Calculations on cubic BiRbFr2H6 [Fm-3m] with DFT (PBEsol) yield an energy of formation of 0.02 eV/atom.

With HSE06 hybrid DFT, we obtain for trigonal Ge3Si [P3m1] (remark: doubtful: it includes the strain energy of another functional's geometry) an energy of formation of 0.02 eV/atom.

Calculations on CoNiTe4 [P21/c] with OFR2 (remark: doubtful: it includes the strain energy of another functional's geometry) yield an energy of formation of -0.21 eV/atom.

With OFR2, we obtain for monoclinic Al3Ir [P2/c] an energy of formation of -0.49 eV/atom.

Calculations on ZrCu2Al [P63/mmc] with r2SCAN meta-GGA yield an energy of formation of -0.40 eV/atom.

Calculations on orthorhombic PtTeSe [Pmn2_1] with MACE-MPA-0 (machine-learned potential) yield an energy of formation of -0.30 eV/atom.

With MACE-MPA-0+D3(BJ) (machine-learned potential), we obtain for ScTaO4 [Pnc2] an energy of formation of -3.40 eV/atom.

With MACE-MPA-0+D3(BJ) (machine-learned potential), we obtain for rhombohedral As2SSe2 [R-3m] an energy of formation of -0.17 eV/atom.

With MS-B86bl, we obtain for Sr6Al4As5P3 [P1] (remark: doubtful: it includes the strain energy of another functional's geometry) an energy of formation of -1.03 eV/atom.

With r2SCAN meta-GGA, we obtain for Mg3Sc6Hf2Ti [Cmmm] an energy of formation of -0.02 eV/atom.

With MS-B86bl, we obtain for Al2BiSe [R-3m] an energy of formation of -0.05 eV/atom.

Calculations on trigonal Al2In4P3Sb3 [P3m1] with DFT (PBEsol) yield an energy of formation of -0.14 eV/atom.

Calculations on cubic Mg6NPBi2 [Fm-3m] with AM05 (remark: doubtful: it includes the strain energy of another functional's geometry) yield an energy of formation of -0.50 eV/atom.

With r2SCAN+rVV10, we obtain for tetragonal CrCu2S4 [P-42m] an energy of formation of -0.49 eV/atom.

Calculations on triclinic W2PbSnS8 [P1] with HSE06 hybrid DFT (remark: doubtful: it includes the strain energy of another functional's geometry) yield an energy of formation of -0.21 eV/atom.

With DFT (PBEsol), we obtain for cubic InMg3N [Pm-3m] an energy of formation of -0.41 eV/atom.

With vdW-DF-cx, we obtain for In4S4TeSe [Imm2] (remark: doubtful: it includes the strain energy of another functional's geometry) an energy of formation of -0.52 eV/atom.

Measurements on MoB (I41/amd) find a formation enthalpy of -103.9 kJ/mol (powder, 298 K). With DFT (PBEsol), we obtain for tetragonal MoB [I4_1/amd] an energy of formation of -0.57 eV/atom.

With PET-OMAD-S (machine-learned potential), we obtain for rhombohedral InCdPSe [R3m] an energy of formation of -0.37 eV/atom.

Calculations on trigonal PtTiTe4 [P-3m1] with DFT-LDA yield an energy of formation of -0.56 eV/atom.

Calculations on cubic IrRbLiKH6 [F-43m] with DFT-LDA yield an energy of formation of -0.40 eV/atom.

Calculations on ZnIn3PTe2Se2 [P1] with HSE06 hybrid DFT yield an energy of formation of -0.55 eV/atom.

With DFT (PBEsol), we obtain for ZrTiSi [I4/mmm] an energy of formation of -0.83 eV/atom.

With r2SCAN meta-GGA, we obtain for AlB2N2P [I-4m2] an energy of formation of -0.73 eV/atom.